InBPSb (space group P3m1), under uniaxial strain of -3.6% in the [1-100] direction, other dimensions fixed by r²SCAN => energy relative to the unstrained cell 14.10 meV/atom, uniaxial stress, positive in tension -5.791 GPa
Sb2Se2Te (space group R-3m) by MACE-MPA-0+D3(BJ) (machine-learned potential) => volume 27.9 Å³ per atom [experimental value: Sb2Se2Te (R3m): volume 28.79 Å³/atom (diffraction)]
PdAuIn (space group I4mm), -2.25% uniaxial strain along [001], other dimensions held by r²SCAN => density of states within about 0.2 eV of the Fermi level 0.330 states/eV per atom, mean Fermi velocity 11.22 10⁵ m/s, energy relative to the unstrained cell 5.720 meV/atom, uniaxial stress, positive in tension -4.696 GPa
Ta2GeSeTe (space group P3m1) by r2SCAN+D3(BJ) => energy of formation -0.39 eV per atom
Co7In (space group Fm-3m) by PBEsol => largest spin moment on one atom 1.650 μB
Pd3Ta2S8 (space group P-3m1) by rVV10 (remark: doubtful) => hole mass (harmonic mean over directions) 1.712 m_e
Sc2MnRh3 (space group P-3m1) by PBEsol => volume 15.2 Å³ per atom
UCuAs2 (space group P4/nmm) by PBEsol => volume 17.8 Å³ per atom
CuSnAs (space group R-3m) by r2SCAN+rVV10 => volume 20.5 Å³ per atom
Sr2AgO2I (space group R-3m) by vdW-DF => bulk modulus 44 GPa
Yb3InC (space group Pm-3m) by r2SCAN+rVV10 => reflectance at 589 nm 62.42 %, refractive index at 589 nm 1.113, extinction coefficient at 589 nm 2.717, refractive index at 193 nm 0.910, extinction coefficient at 193 nm 1.410
C6N4 (tetracyanoethylene) (space group P2_1/c), pressure: 4 GPa by HSE06+D3 => volume 12.7 Å³ per atom
SrCa3Mg4 (space group P4/mmm) by PBEsol (remark: without LO-TO splitting) => top optical phonon 198 cm⁻¹
CdZrSi2O7 (space group C2), -1.5% [100] uniaxial strain by HSE06 => longest distance from Cd to its first shell of neighbours 2.269 Å, mean transverse strain 0.485 %
LaAlTiO5 (space group C2/c), ε_biax = +3% in the (001) plane, all other strains zero by r²SCAN (remark: doubtful) => hole mass (harmonic mean over directions) 4.091 m_e
LaTaN2O (space group P4mm) by BEEF-vdW => energy of formation -1.92 eV per atom
C4H2N4S4 (space group C2/c), at 6 GPa by PET-OMat-S+D3(BJ) (machine-learned potential) => volume 11.4 Å³ per atom [experimental value: C4H2N4S4 (C2/c) at ambient pressure: volume 15.05 Å³/atom (291 K, diffraction)]
Au2ClF3 (space group C2), shear strain of +3.6% between the [001] and [010] directions by HSE06+D3(BJ) => theoretical band gap 0.48 eV
Mg3HgZnS5 (space group R3m) by evGW0@r2SCAN => theoretical smallest direct gap 2.543 eV
NbSn2S2Se4 (space group P3m1), +2.4% biaxial strain in the (0001) plane by MS2 => theoretical band gap 0.00 eV
Nb2O5 (niobium pentoxide) (space group P-1) by rev-vdW-DF2 (remark: doubtful: a label or description may not fit the structure that was computed) => volume 13.3 Å³ per atom [experimental value: Nb2O5 (C2/c): volume 11.91 Å³/atom (diffraction)]
AgPtB (space group P-3m1), under uniaxial strain of -3% in the [11-20] direction, other dimensions fixed by r2SCAN+D3(BJ)-ATM+SOC (remark: doubtful: the cells may differ in a second way, such as a distortion that only some of them made, so their differences needn't come from the stated change) => density of states within about 0.4 eV of the Fermi level 0.353 states/eV per atom
TiNbPb2As2 (space group P4mm) by TM => volume 20.9 Å³ per atom
double perovskite strontium copper tellurate by r²SCAN => theoretical band gap 0.80 eV